First-principles data

Within revPBE+D3(BJ), beta-Si3N4 is found to have a ΔHf of -1.2 eV per atom. In the lab, it shows a formation enthalpy of -828 kJ/mol, or -1.226 eV/atom (powder, 298.15 K, fluorine combustion calorimetry). A sheet of HfSnS2Se2 [Pm, monoclinic] (1 layer) was studied in r²SCAN+rVV10 (remark: doubtful: it includes the strain energy of another functional's geometry), where its ΔHf equals -1.0 eV per atom. Within r²SCAN+rVV10, In3Ga9TeSe2S9 [P31m, trigonal] (remark: doubtful: it includes the strain energy of another functional's geometry) is found to have a ΔHf of -0.7 eV per atom. Hf2ZrCN2 [Imm2, orthorhombic] was studied in DFT-PBEsol, where its ΔHf equals -1.7 eV per atom. Within DFT-PBEsol, Fe2P-type Pd2Si (remark: doubtful: it includes the strain energy of another functional's geometry) is found to have a ΔHf of -0.7 eV per atom. Experiment gives Pd2Si (P-62m) a formation enthalpy of -240 kJ/mol, or -0.828 eV/atom (298 K). Within DFT (LDA), AlN (remark: doubtful: it includes the strain energy of another functional's geometry) is found to have a ΔHf of -1.7 eV per atom. When it is measured, the formation enthalpy is -318.4 kJ/mol (wurtzite, 300 K). ZrGeSi4N8 [F-43m] was studied in PET-OMAD-S (machine-learned potential), where its ΔHf equals -1.0 eV per atom. BiScSb2Se2Te4 [Pm, monoclinic] was studied in SevenNet-0 (machine-learned potential), where its ΔHf equals -0.5 eV per atom. Within DFT-PBE, Hf5C2N3 [R-3m, rhombohedral] is found to have a ΔHf of -1.4 eV per atom. A sheet of ordered NbS1.5Te0.5 [Pmn21, orthorhombic] (1 layer) was studied in PBE+D3(BJ), where its ΔHf equals -0.9 eV per atom. BiSb3SeSTe4 [Cm] was studied in SevenNet-l3i5+D3(BJ) (machine-learned potential), where its ΔHf equals -0.2 eV per atom. Within DFT-PBEsol, Li4Ag8Zn3Ga [Pm-3m, cubic] is found to have a ΔHf of -0.2 eV per atom. ReCoP [Pnma, orthorhombic] was studied in DFT-PBEsol, where its ΔHf equals -0.4 eV per atom. Within PET-OMAD-S+D3(BJ) (machine-learned potential), ordered Zn0.25Cd0.25Hg0.5I2 [I-42m, tetragonal] is found to have a ΔHf of -0.7 eV per atom. In6Se3TeS2 [Cm] was studied in PBE+D3(BJ), where its ΔHf equals -0.5 eV per atom. Within DFT-r2SCAN, YFeNi4 [P-6m2, hexagonal] (remark: doubtful: it includes the strain energy of another functional's geometry) is found to have a ΔHf of -0.2 eV per atom. Ge5Si7 [Cm, monoclinic] was studied in DFT-PBEsol, where its ΔHf equals 0.0 eV per atom. Within DFT-PBEsol, Al5Cu4Ni [C2/m] is found to have a ΔHf of -0.3 eV per atom. In9AlGa2Se12 [P31m, trigonal] was studied in r²SCAN+D3(BJ) (remark: doubtful: it includes the strain energy of another functional's geometry), where its ΔHf equals -0.7 eV per atom. ordered Hf0.5Ti0.5Si2 [Amm2, orthorhombic] was studied in WC (remark: doubtful: it includes the strain energy of another functional's geometry), where its ΔHf equals -0.6 eV per atom. Within DFT-PBEsol, a sheet of CrBr2Cl is found to have a ΔHf of -1.0 eV per atom. CsCl-type ScAg was studied in DFT-PBE (remark: doubtful: it includes the strain energy of another functional's geometry), where its ΔHf equals -0.3 eV per atom. In experiments on it, the formation enthalpy is -52.5 kJ/mol. Within PBE+D3, ordered AsSbSe0.5Te2.5 [Pm, monoclinic] (remark: doubtful: it includes the strain energy of another functional's geometry) is found to have a ΔHf of -0.1 eV per atom. VHfS4 [P2/m, monoclinic] was studied in DFT-PBE (remark: doubtful: it includes the strain energy of another functional's geometry), where its ΔHf equals -1.2 eV per atom. AuAg3 [R-3m] was studied in MACE-MPA-0 (machine-learned potential), where its ΔHf equals 0.0 eV per atom. Within PW91, Ti3W3Al2C4 [P-3m1] (remark: doubtful: it includes the strain energy of another functional's geometry) is found to have a ΔHf of -0.5 eV per atom. Within DFT (LDA), ordered LiTa0.5Nb0.5S3 [R3, rhombohedral] (remark: doubtful: it includes the strain energy of another functional's geometry) is found to have a ΔHf of -1.2 eV per atom. Within DFT-PBEsol, zinc-blende InP [F-43m] is found to have a ΔHf of -0.2 eV per atom. In the lab, it shows a formation enthalpy of -88.7 kJ/mol (298 K). WMo2ReS8 [Pm, monoclinic] was studied in PET-MAD-S 1.6 (machine-learned potential) (remark: doubtful: it includes the strain energy of another functional's geometry), where its ΔHf equals -0.8 eV per atom. Within DFT-PBE, a sheet of Y4C4IBr3 is found to have a ΔHf of -1.1 eV per atom. Within PBE+D3(BJ), PdAs2 [I4/mmm, tetragonal] is found to have a ΔHf of -0.1 eV per atom. Within PET-OMat-S (machine-learned potential), Zn3S2Se [P3m1, trigonal] is found to have a ΔHf of -0.8 eV per atom.